Computed values

vdW-DF2 gives gadolinium ferrite (Pnma) a volume of 12.5 A^3/atom. In experiments on it, the volume is 11.50 Å³/atom (diffraction).
r²SCAN predicts that alpha-ditantalum carbide has a volume of 13.8 A^3/atom. When it is measured, the volume is 13.77 Å³/atom (293 K, diffraction).
HSE06 predicts that Zr₅Pb₃ (P6₃/mcm) has a volume of 23.2 A^3/atom. In experiments on it, the volume is 23.04 Å³/atom (diffraction).
HSE06+D3 predicts that ScNi₂ (Fd-3m) has a volume of 12.8 A^3/atom. As measured, it has a volume of 13.84 Å³/atom (diffraction).
r²SCAN gives LuCo₃ (R-3m) a volume of 14.0 A^3/atom.
r²SCAN predicts that Bi₇O₅F₁₁ (C2) has a volume of 14.9 A^3/atom. When it is measured, the volume is 14.85 Å³/atom (293 K, diffraction).
GGA-PBEsol gives copper(II) metaarsenite (P4₂/mbc) a volume of 15.0 A^3/atom. Measurements on CuAs2O4 (P42/mbc) find a volume of 14.69 Å³/atom (diffraction).
vdW-DF3-opt2 gives CsCl-type caesium bromide (Pm-3m) a volume of 38.3 A^3/atom.
MS2 gives half-Heusler TiNiSn (F-43m) a volume of 16.8 A^3/atom. In the lab, it shows a volume of 17.47 Å³/atom (diffraction).
revPBE+D3 predicts that hcp technetium has a volume of 13.9 A^3/atom. When it is measured, the volume is 14.30 Å³/atom (diffraction).
GGA-PBEsol gives olivine-type beryllium aluminium oxide a volume of 8.2 A^3/atom. Measurements on it find a volume of 8.14 Å³/atom (diffraction).
r²SCAN gives witherite (BaCO3) (Pnma) a volume of 15.3 A^3/atom. Measurements on BaCO3 (Pnma) find a volume of 15.19 Å³/atom (diffraction).